DFT results

formula; symmetry; theory; result; measured
cubic BaZrO3; Pm-3m; HSE06; formation energy -3.42 eV per atom; formation enthalpy -1779 kJ/mol (cubic perovskite, powder, 298.15 K, bomb calorimetry)
WAg8Ge7Si8P24; Cm; r²SCANh; "ρ_calc 4.36 g/cm3; energy relative to competing phases 73 meV/atom"; -
rhombohedral Sn3GeTe4; R3m; HSE06; calculated direct band gap 0.33 eV; -
TiTa2Mo; Immm; r2SCAN; formation energy -0.07 eV per atom; -
trigonal CaGa2H2; P-3m1; r2SCAN; B_0 54 GPa; -
orthorhombic Mn3Ni5; Cmmm; r2SCAN; "particle elongation (Gibbs–Wulff construction) 1; equilibrium morphology flatness 1.03; ⟨γ⟩_Wulff 2.28 J/m²; formation energy of a 5 nm nanoparticle -0.013 eV per atom; sphericity of the equilibrium crystal shape 0.95"; -
cubic Pr7Ni8AlBi8; F-43m; HSE06; cell volume per atom 23.8 Å³/atom; -
trigonal Hg3GeO2F6; P-3m1; HSE06+D3; cell volume per atom 16.4 Å³/atom; -